{"formula": "orthorhombic RbNaCaI4", "sg": "Pnma", "case": "temperature: 300", "xc": "Boltzmann equation in PET-MAD, on a structure that the potential relaxed and DFT didn't", "fractional contribution of the wave-like channel to κph at T = 300 K from the BTE using a machine-learning potential (MLP) [%]": 27.00, "τ_4ph⁻¹/τ_tot⁻¹ for heat-carrying phonons at T = 300 K (machine-learned potential, Boltzmann equation) [%]": 20.0, "Λ50 at 300 K (phonon BTE, MLIP) [nm]": 4.4, "κ_lat (a axis, 300 K, MLIP-BTE) [W m-1 K-1]": 0.26, "κph,b (300 K, MLIP + BTE) [W m-1 K-1]": 0.66, "c-axis phonon thermal conductivity κph at T = 300 K (Boltzmann transport equation, MLFF) [W m-1 K-1]": 0.25}
{"formula": "GaSe", "sg": "R-3", "case": "temperature: 300", "xc": "Boltzmann equation in PET-MAD, on a structure that the potential relaxed and DFT didn't", "fractional contribution of the wave-like channel to κph at T = 300 K from the BTE using a machine-learning potential (MLP) [%]": 2.11, "τ_4ph⁻¹/τ_tot⁻¹ for heat-carrying phonons at T = 300 K (machine-learned potential, Boltzmann equation) [%]": 9.0, "Λ50 at 300 K (phonon BTE, MLIP) [nm]": 120.1, "κ_lat (a axis, 300 K, MLIP-BTE) [W m-1 K-1]": 5.45, "κph,b (300 K, MLIP + BTE) [W m-1 K-1]": 5.45, "c-axis phonon thermal conductivity κph at T = 300 K (Boltzmann transport equation, MLFF) [W m-1 K-1]": 12.48, "measured": "GaSe (P-6m2): thermal conductivity 2 W/(m K) (single crystal, along c, 300 K, read from curves of Guseinov & Rasulov 1966); GaSe (phase not stated): thermal conductivity 9 W/(m K) (in the basal plane)"}
{"formula": "CsAgIn2Te3Se", "sg": "C2/c", "case": "temperature: 300", "xc": "Boltzmann equation in PET-MAD, on a structure that the potential relaxed and DFT didn't", "fractional contribution of the wave-like channel to κph at T = 300 K from the BTE using a machine-learning potential (MLP) [%]": 44.38, "τ_4ph⁻¹/τ_tot⁻¹ for heat-carrying phonons at T = 300 K (machine-learned potential, Boltzmann equation) [%]": 23.4, "Λ50 at 300 K (phonon BTE, MLIP) [nm]": 23.5, "κ_lat (a axis, 300 K, MLIP-BTE) [W m-1 K-1]": 0.37, "κph,b (300 K, MLIP + BTE) [W m-1 K-1]": 0.34, "c-axis phonon thermal conductivity κph at T = 300 K (Boltzmann transport equation, MLFF) [W m-1 K-1]": 0.23}
{"formula": "orthorhombic BeVF4", "sg": "Cmcm", "case": "temperature: 300", "xc": "Boltzmann equation in PET-OMat, on a structure that the potential relaxed and DFT didn't", "fractional contribution of the wave-like channel to κph at T = 300 K from the BTE using a machine-learning potential (MLP) [%]": 3.00, "τ_4ph⁻¹/τ_tot⁻¹ for heat-carrying phonons at T = 300 K (machine-learned potential, Boltzmann equation) [%]": 8.0, "Λ50 at 300 K (phonon BTE, MLIP) [nm]": 28.6, "κ_lat (a axis, 300 K, MLIP-BTE) [W m-1 K-1]": 9.87, "κph,b (300 K, MLIP + BTE) [W m-1 K-1]": 7.03, "c-axis phonon thermal conductivity κph at T = 300 K (Boltzmann transport equation, MLFF) [W m-1 K-1]": 8.37}
{"formula": "monoclinic GeIrS", "sg": "P2_1/c", "case": "temperature: 300, grain: 20", "xc": "Boltzmann equation in PET-MAD, on a structure that the potential relaxed and DFT didn't", "fractional contribution of the wave-like channel to κph at T = 300 K from the BTE using a machine-learning potential (MLP) [%]": 0.46, "τ_4ph⁻¹/τ_tot⁻¹ for heat-carrying phonons at T = 300 K (machine-learned potential, Boltzmann equation) [%]": 2.0, "Λ50 at 300 K (phonon BTE, MLIP) [nm]": 93.3, "κ_lat (a axis, 300 K, MLIP-BTE) [W m-1 K-1]": 19.35, "κph,b (300 K, MLIP + BTE) [W m-1 K-1]": 21.37, "c-axis phonon thermal conductivity κph at T = 300 K (Boltzmann transport equation, MLFF) [W m-1 K-1]": 19.39}
{"formula": "TiAuGa", "sg": "F-43m", "case": "temperature: 300", "xc": "Boltzmann equation in PET-MAD, on a structure that the potential relaxed and DFT didn't", "fractional contribution of the wave-like channel to κph at T = 300 K from the BTE using a machine-learning potential (MLP) [%]": 1.63, "τ_4ph⁻¹/τ_tot⁻¹ for heat-carrying phonons at T = 300 K (machine-learned potential, Boltzmann equation) [%]": 7.9, "Λ50 at 300 K (phonon BTE, MLIP) [nm]": 159.7, "κ_lat (a axis, 300 K, MLIP-BTE) [W m-1 K-1]": 15.38, "κph,b (300 K, MLIP + BTE) [W m-1 K-1]": 15.38, "c-axis phonon thermal conductivity κph at T = 300 K (Boltzmann transport equation, MLFF) [W m-1 K-1]": 15.38}
{"formula": "SrBiScHfO6", "sg": "R3", "case": "temperature: 300", "xc": "Boltzmann equation in PET-MAD, on a structure that the potential relaxed and DFT didn't", "fractional contribution of the wave-like channel to κph at T = 300 K from the BTE using a machine-learning potential (MLP) [%]": 28.80, "τ_4ph⁻¹/τ_tot⁻¹ for heat-carrying phonons at T = 300 K (machine-learned potential, Boltzmann equation) [%]": 14.3, "Λ50 at 300 K (phonon BTE, MLIP) [nm]": 19.2, "κ_lat (a axis, 300 K, MLIP-BTE) [W m-1 K-1]": 2.00, "κph,b (300 K, MLIP + BTE) [W m-1 K-1]": 2.00, "c-axis phonon thermal conductivity κph at T = 300 K (Boltzmann transport equation, MLFF) [W m-1 K-1]": 1.66}
{"formula": "Pt2SnO6", "sg": "Pm", "case": "temperature: 300", "xc": "Boltzmann equation in PET-MAD, on a structure that the potential relaxed and DFT didn't", "fractional contribution of the wave-like channel to κph at T = 300 K from the BTE using a machine-learning potential (MLP) [%]": 0.38, "τ_4ph⁻¹/τ_tot⁻¹ for heat-carrying phonons at T = 300 K (machine-learned potential, Boltzmann equation) [%]": 4.0, "Λ50 at 300 K (phonon BTE, MLIP) [nm]": 114.8, "κ_lat (a axis, 300 K, MLIP-BTE) [W m-1 K-1]": 34.42, "κph,b (300 K, MLIP + BTE) [W m-1 K-1]": 93.46, "c-axis phonon thermal conductivity κph at T = 300 K (Boltzmann transport equation, MLFF) [W m-1 K-1]": 11.18}